DFT results

At the r²SCAN+rVV10 level, the (001) surface of Ga2As2Te5 (space group C2/m) shows an ionization potential of 4.58 eV.

According to r2SCAN, a (110)-oriented MgZr₂O₅ surface (space group Cmcm, No. 63) has an ionization potential of 6.80 eV.

At the r2SCAN level, the (11-20) surface of GdInO3 (space group P63cm) shows an ionization potential of 5.86 eV.

According to r²SCAN+rVV10, a (001)-oriented ZrSe₂S surface (space group P2₁/m, No. 11) has an ionization potential of 5.90 eV.

According to r²SCAN+rVV10, a (0001)-oriented 2H-WS₂ surface has an ionization potential of 5.53 eV. When WS2 (R3m) is measured, the ionisation energy is 5.74 eV (film, 1 layer).

According to r2SCAN, a (100)-oriented Y₂ZnO₄ surface (space group Fd-3m, No. 227) has an ionization potential of 5.11 eV.

At the r²SCAN+U level, a (0001)-oriented NiTiTeO₆ surface (space group P312, No. 149) shows an ionization potential of 7.29 eV.

At the r²SCAN+rVV10 level, the (0001) surface of PbZrO3 (space group R-3) shows an ionization potential of 4.90 eV.

According to r2SCAN, a (011)-oriented CaGa₂S₄ surface (space group Cccm, No. 66) has an ionization potential of 6.78 eV.

At the r2SCAN level, the (01-12) surface of CaIrF6 (space group R-3) shows an ionization potential of 6.96 eV.

According to r2SCAN, a (010)-oriented KI₃ surface (space group Pnma, No. 62) has an ionization potential of 6.20 eV.

According to r2SCAN, a (112)-oriented Ga₂SiTe surface (space group P-4m2, No. 115) has an ionization potential of 5.11 eV.